* Sn₂Cd₂P₃Sb (space group C2), +3% (010) biaxial strain: HISS V/N 27.8 A^3/atom
* TiN (space group Pm3̄m): PBEsol V/N 11.4 A^3/atom [expt.: TiN (Fm-3m): volume 9.51 Å³/atom (diffraction)]
* GaPd₂SrP (space group I4mm): PET-OMAD-S (machine-learned potential) V/N 18.4 A^3/atom
* Pt₅IrNb₂ (space group I4/mmm): PET-OMat-S (machine-learned potential) V/N 15.9 A^3/atom